Within optB86b-vdW, Ba$_{2}$IrBiO$_{6}$ (P$\bar{1}$) is found to have a net magnetic moment μ of 0.20 μB per atom.
Mn2SiSnY (Cmcm, orthorhombic) was studied in DFT (PBEsol), where its net magnetic moment μ equals 0.79 μB per atom.
Fe$_{2}$Ge (P6$_{3}$/mmc) was studied in HSE12, where its net magnetic moment μ equals 2.01 μB per atom.
Fe2Co3Ge (P-3m1) (-2% uniaxial strain along [0001]) was studied in rev-vdW-DF2, where its net magnetic moment μ equals 1.64 μB per atom.
Within vdW-DF2, β-Co$_{2}$As$_{2}$O$_{7}$ (at 15 GPa) (remark: doubtful: the cell isn't fully relaxed) is found to have a net magnetic moment μ of 0.55 μB per atom.
MnNiO$_{2}$ (Cmmm) (at 8 GPa) was studied in DFT (PBEsol), where its net magnetic moment μ equals 1.08 μB per atom.
VSeBr (P2$_{1}$/m) (at 2 GPa) was studied in DFT-LDA, where its net magnetic moment μ equals 0.64 μB per atom.
Within DFT (PBEsol), Co$_{2}$B (I4/mcm) is found to have a net magnetic moment μ of 0.60 μB per atom. In experiments on Co2B (I4/mcm), the net moment is 0.54 μB/atom (at a low temperature, by magnetometry, on a single crystal).
PrYO$_{2}$ (R$\bar{3}$m) was studied in DFT-LDA, where its net magnetic moment μ equals 0.52 μB per atom.
Mn$_{3}$Si (Pm$\bar{3}$n) was studied in DFT-LDA, where its net magnetic moment μ equals 0.25 μB per atom.
Mn3CoSn8 (P422) was studied in optB86b-vdW, where its net magnetic moment μ equals 0.17 μB per atom.
Within r²SCAN+rVV10, B19 TiAu (+1.5% biaxial strain in the (001) plane, other dimensions held) is found to have a net magnetic moment μ of 0.58 μB per atom.